[DFT-r2SCAN] Mn2CoSn in F-43m, +1% biaxial strain in the (111) plane: DOS near EF (about ±0.2 eV) = 0.198 states/eV per atom, ⟨vF⟩ = 8.564 10⁵ m/s, energy relative to the unstrained structure = 2.305 meV per atom, average in-plane stress (tensile positive) = 2.580 GPa
[DFT-HSE06] ZnPd₆Hf in P4/mmm, #123: DOS near EF (about ±0.2 eV) = 0.471 states/eV per atom
[DFT-HSE06] Pd₂Ni₃Co in P3m1, #156, fixed CoNi₃Cu₂ cell: DOS near EF (about ±0.2 eV) = 0.475 states/eV per atom, degree of spin polarisation around EF = -43.21 %, largest on-site spin moment = 2.006 μB
[v2-sregTM] ReSTe in P6̄m2, #187: DOS near EF (about ±0.2 eV) = 0.872 states/eV per atom
[DFT-PBEsol] Mo₃Ti in Fm3̄m, #225: DOS near EF (about ±0.2 eV) = 0.778 states/eV per atom, ⟨vF⟩ = 5.736 10⁵ m/s, Hill-averaged shear modulus GH = 81.21 GPa, Young's modulus E in the Hill approximation = 218.7 GPa, single-crystal elastic constant C11 = 394.6 GPa, single-crystal elastic constant C12 = 159.8 GPa
[DFT-PBEsol] V4GaSnC2 in P-6m2, on the lattice of V4GaGeC2: DOS near EF (about ±0.2 eV) = 0.530 states/eV per atom
[DFT-HSE06] Ti₃W₅ in P4̄m2, #115 (remark: doubtful): DOS near EF (about ±0.2 eV) = 0.755 states/eV per atom
[DFT-PBEsol] NbW3Ru2C3 in P3m1: DOS near EF (about ±0.2 eV) = 0.632 states/eV per atom, Hill-averaged shear modulus GH = 77.77 GPa, Young's modulus E in the Hill approximation = 214.1 GPa, single-crystal elastic constant C11 = 392.0 GPa, single-crystal elastic constant C12 = 226.6 GPa, single-crystal elastic constant C13 = 227.0 GPa
[r2SCAN+SOC] Cu₃GeS₄ in I4̄2m, #121, fixed Ag₃GeS₄ cell: DOS near EF (about ±0.2 eV) = 0.822 states/eV per atom
[DFT-HSE06] InCu₃Pd₂ in P6̄2m, #189, fixed Au₂Cu₃In cell: DOS near EF (about ±0.2 eV) = 0.281 states/eV per atom
[HISS] WV₄Zr in F4̄3m, #216, under 3 GPa: DOS near EF (about ±0.2 eV) = 0.933 states/eV per atom
[DFT-HSE06] Al₃GaLa in I4mm, #107: DOS near EF (about ±0.2 eV) = 0.406 states/eV per atom
[AM05] Sc₂CH₂ in P3̄m1, #164, +1% biaxial strain parallel to (0001): DOS near EF (about ±0.2 eV) = 0.148 states/eV per atom, energy relative to the unstrained structure = 1.918 meV per atom, average in-plane stress (tensile positive) = 2.814 GPa
[optB88-vdW] inverse Heusler GaNiFe₂: DOS near EF (about ±0.2 eV) = 0.552 states/eV per atom, ⟨vF⟩ = 3.686 10⁵ m/s, degree of spin polarisation around EF = -10.63 %, largest on-site spin moment = 2.579 μB
[DFT-r2SCAN] Nb₂TaZr in Fm3̄m, #225: DOS near EF (about ±0.2 eV) = 1.566 states/eV per atom, ⟨vF⟩ = 4.614 10⁵ m/s, orientationally averaged unscreened plasma frequency = 7.617 eV, orientationally averaged ρλ figure of merit = 4.599 10⁻¹⁶ Ω m²
[DFT-PBEsol] Fe4Cu5 in I4/mmm: DOS near EF (about ±0.2 eV) = 0.639 states/eV per atom, degree of spin polarisation around EF = -42.93 %, Hill-averaged shear modulus GH = 47.69 GPa, Young's modulus E in the Hill approximation = 131.1 GPa, single-crystal elastic constant C11 = 228.9 GPa, single-crystal elastic constant C12 = 124.1 GPa
[DFT-r2SCAN] iron telluride in P6₃/mmc, #194: DOS near EF (about ±0.2 eV) = 0.846 states/eV per atom, ⟨vF⟩ = 3.598 10⁵ m/s, degree of spin polarisation around EF = -42.56 %, largest on-site spin moment = 2.893 μB; vs lab value: FeTe (P4/nmm): ordered moment 2 μB (for Fe, approximate, slightly off-stoichiometric)
[AM05] Cu₃Ir₂Pt in P6̄m2, #187, fixed PtNi₂Cu₃ cell: DOS near EF (about ±0.2 eV) = 1.007 states/eV per atom
[AM05] InPt₂Zn in Pmm2, #25: DOS near EF (about ±0.2 eV) = 0.267 states/eV per atom, ⟨vF⟩ = 10.56 10⁵ m/s
[r2SCAN+D3(BJ)] Ti₂SSe₃ in Pm, #6, [100] axis strained by +3%, remaining dimensions unchanged: DOS near EF (about ±0.2 eV) = 0.186 states/eV per atom, energy relative to the unstrained structure = 2.184 meV per atom, stress along the uniaxial loading direction (positive for tension) = 1.008 GPa
[DFT-r2SCAN] Y2RuNiZn in Imm2, +2% biaxial strain in the (001) plane, other dimensions held: DOS near EF (about ±0.2 eV) = 0.648 states/eV per atom, energy relative to the unstrained structure = 10.19 meV per atom, average in-plane stress (tensile positive) = 4.019 GPa
[DFT-r2SCAN] Ni₂SrGe in P6₃/mmc, #194: DOS near EF (about ±0.2 eV) = 0.591 states/eV per atom
[vdW-DF-cx] BaNiSn3 in I4mm, +2% biaxial strain in the (001) plane: DOS near EF (about ±0.2 eV) = 0.409 states/eV per atom, energy relative to the unstrained structure = 7.239 meV per atom, average in-plane stress (tensile positive) = 2.088 GPa
[vdW-DF] Cu₂InNi in I4̄m2, #119 (remark: doubtful: it relaxed to a cell whose proportions differ from the given one's by over 8%): DOS near EF (about ±0.2 eV) = 0.468 states/eV per atom, ⟨vF⟩ = 7.551 10⁵ m/s
[DFT-r2SCAN] Mo₅Ge₂Si₃ in P4/mmm, #123: DOS near EF (about ±0.2 eV) = 0.939 states/eV per atom
[OFR2] Ti₂TaHfN₄ in Pmm2, #25, fixed HfZrTi₂N₄ cell: DOS near EF (about ±0.2 eV) = 0.420 states/eV per atom
[WC] MoTaCN in P3̄m1, #164: DOS near EF (about ±0.2 eV) = 0.234 states/eV per atom
[DFT-r2SCAN] RhLaP in I4₁md, #109: DOS near EF (about ±0.2 eV) = 0.527 states/eV per atom
[SG4] PdPtNi2GeSi in P4mm, -2.4% uniaxial strain along [110]: DOS near EF (about ±0.2 eV) = 0.188 states/eV per atom, energy relative to the unstrained structure = 6.385 meV per atom, stress along the uniaxial loading direction (positive for tension) = -6.746 GPa
[optB86b-vdW] Pt in Fm-3m, +2.25% biaxial strain in the (111) plane: DOS near EF (about ±0.2 eV) = 1.796 states/eV per atom, ⟨vF⟩ = 4.145 10⁵ m/s, orientationally averaged unscreened plasma frequency = 8.631 eV, ħω_p,ab = 8.298 eV, free-carrier plasma energy in the c direction = 9.261 eV, orientationally averaged ρλ figure of merit = 3.715 10⁻¹⁶ Ω m²; vs lab value: unstrained Pt (Fm-3m): plasma energy 5.1 eV, plasma energy 6.6 eV (300 K, infrared Drude fit), plasma energy 5.15 eV (Drude fit by eye to infrared optical constants)
[DFT-HSE06] Ga₂InAuBa in Imm2, #44, fixed BaZnInGa₂ cell: DOS near EF (about ±0.2 eV) = 0.345 states/eV per atom
[TPSS] Pd₇Mn in Fm3̄m, #225 (remark: not the ground state): DOS near EF (about ±0.2 eV) = 1.235 states/eV per atom, largest on-site spin moment = 4.080 μB